Crystal & Space group & System & observed & Theory & Remark & Volume [Å³/atom] \\
\hline
CaTiIrAl & F-43m & - & - & B1WC & - & 16.3 \\
Mg2Ge2As3P & C2 & - & - & DFT (PBEsol) & - & 24.0 \\
Tb3Ga5O12 & Ia-3d & - & - & r2SCANh & - & 11.7 \\
Sn2GePb5 & Amm2 & - & - & DFT (PBEsol) & - & 37.2 \\
Al5GaPBi2Sb3 & Cm & - & - & SevenNet-0 (machine-learned potential) & - & 29.4 \\
PtS & P42/m & -2% biaxial strain in the (100) plane & unstrained PtS (P42/mmc): volume 18.36 Å³/atom (diffraction) & PET-OMAD-S (machine-learned potential) & - & 16.6 \\
TaWCo6 & Pmm2 & +1% equibiaxial strain in (001) & - & PET-OMat-S (machine-learned potential) & - & 12.0 \\
PbMg7S6Se2 & P3m1 & - & - & DFT (PBEsol) & - & 24.7 \\
Pb2MgZnTe4 & Pmmm & - & - & SevenNet-0 (machine-learned potential) & - & 30.5 \\
K5AgAs2 & R-3m & - & - & PET-OMat-S+D3(BJ) (machine-learned potential) & - & 31.4 \\
Ni2AuAl4 & R-3m & - & - & EAM (force field) & - & 17.6 \\
ScHI2 & R3m & - & - & rVV10 & - & 24.2 \\
FeIr2 & C2/m & parallel spins & - & DFT (LDA) & doubtful & 12.7 \\
CoPd4Ni2Cu & P4mm & - & - & hybrid DFT (HSE06) & doubtful: the cell isn't fully relaxed & 13.8 \\
V3W3RhGa & R3 & - & - & DFT (PBEsol) & - & 14.3 \\
RhCoNi2Ag2 & Cm & - & - & MACE-MPA-0 (machine-learned potential) & - & 13.9 \\
ZrAl5C4 & P3m1 & - & - & DFT (PBEsol) & - & 12.5 \\
Fe2PtPd & Pmmm & - & - & PET-OMat-S (machine-learned potential) & - & 13.1 \\
CuNi & Pmma & - & - & SevenNet-l3i5 (machine-learned potential) & - & 11.3 \\
Mg4WTe3O16 & C2 & -2% equibiaxial strain in (001) & - & hybrid DFT (HSE06) & - & 10.6 \\
NbRu3 & I4/mmm & - & - & DFT (r2SCAN) & - & 14.6 \\
CsMnBr3 & P63/mmc & -1% equibiaxial strain in (0001) & unstrained CsMnBr3 (P63/mmc): volume 32.76 Å³/atom (diffraction) & DFT (r2SCAN) & not the ground state & 32.8 \\
PbO2 & I41/amd & - & PbO2 (P42/mnm): volume 13.88 Å³/atom (diffraction) & MACE-MPA-0 (machine-learned potential) & - & 16.6 \\
SrAuAs & P-6m2 & - & - & PET-OMAD-S (machine-learned potential) & - & 24.3 \\